Calculated properties

[MEAM (force field)] MoPt2-type VPt2 in Immm, no. 71, -1.2% biaxial strain in the (100) plane: average volume per atom = 14.1 Å^3/atom; vs expt.: unstrained VPt2 (Immm): volume 14.39 Å³/atom (diffraction)